Computed values

rev-vdW-DF2 predicts that SnPbO₂ (space group P4mm) has a lattice constant a of 3.921 Å, a lattice constant c of 4.936 Å, a density of 7.832 g/cm³ and a mean distance to the nearest neighbour of 2.259 Å.
PBE+U gives GaFeTlF₆ (space group P4₂nm) a lattice constant a of 5.263 Å and a lattice constant c of 9.954 Å.
r2SCAN predicts that W3MoGeSi7 (space group Cm) (+1.2% biaxial strain in the (001) plane) has a lattice constant a of 8.586 Å, a lattice constant b of 3.265 Å, a lattice constant c of 12.42 Å, a density of 9.141 g/cm³, a mean distance to the nearest neighbour of 2.606 Å and a shortest distance from Ge to its first shell of neighbours of 2.618 Å.
PBE predicts that PtCoGeSi (space group Pmm2) (remark: doubtful) has a lattice constant a of 3.292 Å and a lattice constant b of 3.380 Å.
PBE gives PdNi3Ge4 (space group P21/m) a lattice constant a of 5.977 Å, a lattice constant b of 3.492 Å, a lattice constant c of 11.10 Å, a density of 8.214 g/cm³, a mean distance to the nearest neighbour of 2.395 Å and a β of the conventional cell of 90.22 °.
PBEsol predicts that a two-dimensional structure of MoReW₂O₈ has a lattice constant a of 5.661 Å, a lattice constant b of 9.727 Å, a mean distance to the nearest neighbour of 2.022 Å, a height between the outermost atoms of 2.435 Å, a shortest distance from O to its first shell of neighbours of 2.018 Å and a longest distance from O to its first shell of neighbours of 2.047 Å.
PBE predicts that Er9Ho3Mn2Bi4 (space group Pm) has a lattice constant a of 8.249 Å, a lattice constant b of 4.249 Å, a lattice constant c of 14.29 Å and a β of the conventional cell of 90.00 °.
PBEsol gives KBiHf2O6 (space group Pmm2) (at 7.5 GPa) a lattice constant a of 4.002 Å, a lattice constant b of 8.134 Å, a lattice constant c of 4.078 Å, a density of 8.770 g/cm³ and a mean distance to the nearest neighbour of 2.112 Å.
When Rb2HgF4 (I4/mmm) at ambient pressure is measured, a = 4.556 Å (single crystal, single-crystal diffraction). r2SCAN gives Rb2HgF4 (space group I4/mmm) (at 2 GPa) a lattice constant a of 4.510 Å, a density of 5.363 g/cm³, a mean distance to the nearest neighbour of 2.363 Å and a change in volume of -4.388 %.
In experiments on unstrained Fe2O3 (corundum type (alpha), R-3c), a = 5.035, c = 13.748 Å (single crystal, hexagonal setting, single-crystal synchrotron XRD). In experiments on unstrained Fe2O3 (hematite, R-3c), the density is 5.2 g/cm³ (298 K). r2SCAN predicts that α-Fe₂O₃ (space group R3̄c) ((0001) in-plane biaxial strain of +4.5%) has a lattice constant a of 5.268 Å, a lattice constant c of 13.17 Å, a density of 5.026 g/cm³, a mean distance to the nearest neighbour of 1.962 Å, a shortest distance from O to its first shell of neighbours of 1.962 Å and a longest distance from O to its first shell of neighbours of 1.962 Å.
As measured, TiBaO3 (Pm-3m) has a = 4.012 Å (perovskite) and a density of 6.017 g/cm³ (cubic, above 393 K). PBEsol predicts that cubic perovskite TiBaO₃ has a lattice constant a of 3.984 Å, a density of 6.122 g/cm³, a mean distance to the nearest neighbour of 2.157 Å, a shortest distance from O to its first shell of neighbours of 1.992 Å and a longest distance from O to its first shell of neighbours of 1.992 Å.
PBE gives TaFeBa₂O₆ (space group P4/mmm) (remark: not the ground state) a lattice constant a of 4.026 Å, a lattice constant c of 8.488 Å, a density of 7.331 g/cm³ and a mean distance to the nearest neighbour of 2.158 Å.